Simulation summary

TiSnS3Te (P3m1) by r2SCAN+D3(BJ) → length of lattice vector a 3.623 Å, cell length c 12.22 Å, mass density 4.669 g/cc, average nearest-neighbor distance 2.571 Å
CsCoS$_{2}$ (#71), -2.4% [001] uniaxial strain by r²SCAN → length of lattice vector a 5.401 Å, lattice parameter b 7.237 Å, cell length c 11.85 Å, mass density 3.669 g/cc, average nearest-neighbor distance 2.529 Å, minimum first-shell distance around Cs 3.462 Å
RbKZnSn (#11), (001) in-plane biaxial strain of +3.6% by HSE → length of lattice vector a 7.043 Å, lattice parameter b 6.731 Å, cell length c 6.990 Å, mass density 3.245 g/cc, average nearest-neighbor distance 3.201 Å, minimum first-shell distance around Rb 3.822 Å
ordered Cd$_{0.6}$Zn$_{0.4}$S$_{0.2}$Te$_{0.8}$ (#8) by HSE → length of lattice vector a 14.65 Å, lattice parameter b 4.421 Å, cell length c 10.82 Å, mass density 5.493 g/cc, average nearest-neighbor distance 2.616 Å, cell angle beta (conventional cell) 119.4 °
La$_{3}$Tl$_{2}$ (#71) by r²SCAN → length of lattice vector a 5.169 Å, lattice parameter b 7.411 Å, cell length c 8.664 Å, mass density 8.260 g/cc, average nearest-neighbor distance 3.218 Å, mean separation ⟨d⟩ between thallium and its 9 closest neighbors 3.386 Å
In$_{3}$NP$_{2}$ (#156) by r²SCAN → length of lattice vector a 3.964 Å, cell length c 19.52 Å, mass density 5.255 g/cc, average nearest-neighbor distance 2.371 Å
tetragonal Pt$_{2}$Si by r²SCAN → length of lattice vector a 3.942 Å, cell length c 5.964 Å, mass density 14.99 g/cc, average nearest-neighbor distance 2.472 Å, minimum first-shell distance around Pt 2.472 Å, largest Pt–ligand distance in the first coordination shell 2.982 Å; vs observed: a = 3.948, c = 5.963 Å (diffraction), density 16.268 g/cm³ (X-ray)
Mo$_{2}$Ag$_{2}$Cu (#107), +0.8% [001] uniaxial strain by r²SCAN → length of lattice vector a 2.658 Å, cell length c 21.62 Å, mass density 10.24 g/cc, average nearest-neighbor distance 2.658 Å, minimum first-shell distance around Cu 2.658 Å, largest Cu–ligand distance in the first coordination shell 2.750 Å
Pb$_{2}$SnBr$_{6}$ (#166), P = 3 GPa by r2SCAN+rVV10 → length of lattice vector a 4.230 Å, cell length c 53.74 Å, mass density 6.059 g/cc, average nearest-neighbor distance 2.973 Å, minimum first-shell distance around Br 2.946 Å, largest Br–ligand distance in the first coordination shell 2.987 Å
CsRb$_{2}$NbSe$_{3}$Te (#8), +3% [010] uniaxial strain by HSE → length of lattice vector a 9.037 Å, lattice parameter b 11.20 Å, cell length c 7.691 Å, mass density 3.843 g/cc, average nearest-neighbor distance 2.831 Å, minimum first-shell distance around Rb 3.406 Å
GaAl2B2N5 (Imm2), at 2 GPa by r²SCAN → length of lattice vector a 2.867 Å, lattice parameter b 14.23 Å, cell length c 4.200 Å, mass density 4.173 g/cc, average nearest-neighbor distance 1.688 Å, minimum first-shell distance around N 1.578 Å
SrSe (R3m) by r²SCAN → length of lattice vector a 4.352 Å, cell length c 22.83 Å, mass density 4.432 g/cc, average nearest-neighbor distance 3.134 Å; vs observed: SrSe (Fm-3m): density 4.54 g/cm³
MgPbSSe (#187) by r2SCAN+rVV10 → length of lattice vector a 3.928 Å, cell length c 13.91 Å, mass density 6.119 g/cc, average nearest-neighbor distance 2.808 Å
LaY$_{2}$In (#25) by GGA-PBEsol → length of lattice vector a 3.639 Å, lattice parameter b 4.689 Å, cell length c 6.840 Å, mass density 6.141 g/cc, average nearest-neighbor distance 3.279 Å
TaSnSe2 (P-6m2), -1.5% uniaxial strain along [1-100] by r²SCAN → length of lattice vector a 3.403 Å, cell length c 9.254 Å, mass density 8.108 g/cc, average nearest-neighbor distance 2.671 Å, minimum first-shell distance around Ta 2.575 Å, largest Ta–ligand distance in the first coordination shell 2.588 Å
Sc$_{2}$ZrGaN (#123) by r²SCAN → length of lattice vector a 4.354 Å, cell length c 4.445 Å, mass density 5.218 g/cc, average nearest-neighbor distance 2.367 Å
Ag$_{2}$HgCl$_{3}$I (#1) by r²SCAN → length of lattice vector a 5.907 Å, lattice parameter b 5.950 Å, cell length c 7.241 Å, mass density 4.973 g/cc, average nearest-neighbor distance 2.573 Å
ordered K$_{0.5}$Na$_{0.5}$Mg$_{0.25}$Zn$_{0.75}$P (#42), +1% [100] uniaxial strain by HSE → length of lattice vector a 8.407 Å, lattice parameter b 8.357 Å, cell length c 15.02 Å, mass density 2.950 g/cc, average nearest-neighbor distance 2.718 Å, minimum first-shell distance around P 2.473 Å
ReMoS$_{3}$Te (#156), P = 3 GPa by r2SCAN+D3(BJ) → length of lattice vector a 3.171 Å, cell length c 12.54 Å, mass density 7.693 g/cc, average nearest-neighbor distance 2.441 Å, minimum first-shell distance around Re 2.340 Å, largest Re–ligand distance in the first coordination shell 2.340 Å
Zn$_{4}$SeS$_{3}$F$_{4}$ (#1) by r²SCAN → length of lattice vector a 5.950 Å, lattice parameter b 6.260 Å, cell length c 6.546 Å, mass density 3.535 g/cc, average nearest-neighbor distance 2.012 Å
Ti$_{2}$NbMo$_{3}$N$_{6}$ (#146) by r²SCAN → length of lattice vector a 4.960 Å, cell length c 16.88 Å, mass density 7.767 g/cc, average nearest-neighbor distance 2.144 Å
Mg$_{2}$PdAl (#194) by r²SCAN → length of lattice vector a 4.387 Å, cell length c 8.642 Å, mass density 4.196 g/cc, average nearest-neighbor distance 2.699 Å
Hf$_{3}$STe$_{3}$Se$_{2}$ (#1) by rVV10 → length of lattice vector a 6.721 Å, lattice parameter b 6.721 Å, cell length c 7.553 Å, mass density 7.155 g/cc, average nearest-neighbor distance 2.708 Å
AuInSb (#156) by r²SCAN → length of lattice vector a 4.254 Å, cell length c 4.746 Å, mass density 9.679 g/cc, average nearest-neighbor distance 2.804 Å